LDA+U gives rhombohedral bismuth ferrite (+1% uniaxial strain parallel to [0001]) (remark: not the ground state) a magnetization M of 1.00 μB/atom. Experimentally, BiFeO3 (perovskite) has a saturation moment per atom of 0.01 μB (in a saturating field, 5 K, weak ferromagnetism of canted antiferromagnet, epitaxial film, SQUID magnetometry).

PBEsol predicts that KCu3O2 in R-3m (at 2.5 GPa) (remark: doubtful) has an electron band mass of 1.38 m_e.

PBE predicts that InSc2Y3N6 in P3m1, #156 has an electron band mass of 0.30 m_e.

SevenNet-0+D3(BJ) (machine-learned potential) gives Cd2HgF6 in C2/c a Voigt–Reuss–Hill shear modulus of 14.58 GPa, an E_VRH of 41.37 GPa, a maximum phonon frequency at Γ (simulation cell) of 350.5 cm^-1, a ΔE vs. Immm order of 0.020 meV/atom, a Poisson's ratio (Voigt–Reuss–Hill average) of 0.419 and a longitudinal acoustic velocity (polycrystalline average) of 3.809 km/s.

PBE predicts that TaNbN in Cm has an enthalpy of formation of -0.95 eV/atom.

r2SCAN predicts that A15 triniobium aluminide (+1% (110) biaxial strain) has a volume of 17.4 A^3/atom.

Stillinger-Weber (force field) gives CdZn5S6 in R3m (-1% uniaxial strain along [0001]) a volume of 20.5 A^3/atom.

PBE gives TiGeO4 in Cmmm, #65 a calculated band gap of 1.20 eV.

optB88-vdW gives CuMg2GeO4 in Cm, #8 (+0.75% uniaxial strain parallel to [001]) a DOS within ~0.2 eV of E_F of 0.310 states/eV per atom, an elastic strain energy of 0.196 meV/atom and a uniaxial normal stress (compression negative) of 0.823 GPa.

PBEsol gives simple cubic barium bismuthate a DOS within ~0.2 eV of E_F of 0.160 states/eV per atom.

r2SCAN gives 2H delafossite AlAuO2 a calculated direct band gap of 2.127 eV.

HSE06 gives Cd3SeTe2 in I-4m2, #119 a calculated band gap of 1.21 eV.

PET-OMAD-S+D3(BJ) (machine-learned potential) gives scheelite-type hafnium silicate in I4_1/a, #88 a volume of 9.5 A^3/atom. Experimentally, HfSiO4 (I41/amd) has a volume of 10.73 Å³/atom (diffraction).

PET-MAD-S 1.6+D3(BJ) (machine-learned potential) gives HfSnO4 in Cmmm (+1.2% uniaxial strain along [001]) (remark: without LO-TO splitting) a highest phonon wavenumber at q = 0 (without LO–TO splitting) of 784 cm^-1.

PBEsol gives Sn2ZnCuO6 in R3, #146 a N(E_F) of 0.473 states/eV per atom, a spin polarisation in the vicinity of the Fermi level of -100 % and a largest on-site spin moment of 0.601 μB.

PBEsol gives Te2Nb2O9 in Fdd2, #43 a volumetric mass density of 5.359 g/cm^3, an average nearest-neighbor distance of 1.874 Å, a lattice parameter along the a axis of 7.032 Å, a lattice constant b of 28.78 Å, a unit-cell parameter c of 7.166 Å and a mean Nb-site bond distance (CN = 5) of 1.945 Å.